Simulation summary

triclinic C<sub>10</sub>H<sub>5</sub>Cl<sub>2</sub>NO<sub>2</sub> (P-1, #2), at 2 GPa
functional: PBE0
theoretical minimum direct energy gap: 4.438 eV

trigonal ordered Si<sub>0.5</sub>Sn<sub>0.5</sub> (P-3m1, #164)
functional: PBE0
remark: doubtful
theoretical minimum direct energy gap: 1.534 eV

RbICl2 (P63/mmc)
functional: r2SCAN+SOC
theoretical minimum direct energy gap: 2.428 eV

hexagonal molybdenum disulphide (P-6m2, #187)
functional: DFT-LDA
theoretical minimum direct energy gap: 1.774 eV

trigonal ZnHg<sub>5</sub>STe<sub>5</sub> (P3m1, #156), on the lattice of Cd5ZnSTe5
functional: r2SCANh
remark: doubtful: the run may have ended in a false, metastable or unconverged electronic or spin state
theoretical minimum direct energy gap: 0.218 eV

chalcopyrite magnesium silicon arsenide, +2.25% shear strain between [100] and [001]
functional: TASK
theoretical minimum direct energy gap: 2.096 eV
observed: unstrained MgSiAs2 (I-42d): optical gap = 1.83 eV (at an unstated temperature)

monoclinic C<sub>6</sub>H<sub>4</sub>BCl<sub>3</sub>N<sub>2</sub>Se (C2/m, #12)
functional: HSE06+D3(BJ)
theoretical minimum direct energy gap: 2.527 eV

triclinic C<sub>4</sub>H<sub>4</sub>Cl<sub>2</sub> (P-1, #2)
functional: r2SCAN+D3(BJ)
theoretical minimum direct energy gap: 2.892 eV

monoclinic Hg<sub>3</sub>Pb<sub>3</sub>S<sub>2</sub>Se<sub>4</sub> (Cm, #8)
functional: r2SCANh
theoretical minimum direct energy gap: 1.298 eV

Sn2NbVO8F2 (Cm)
functional: HSE
theoretical minimum direct energy gap: 4.970 eV

Bi2TeO6 (Cmce), at 6 GPa
functional: HSE
theoretical minimum direct energy gap: 2.989 eV
median energy of optical excitations: 8.520 eV

rhombohedral InSbF<sub>6</sub> (R-3, #148)
functional: rSCAN
theoretical minimum direct energy gap: 3.942 eV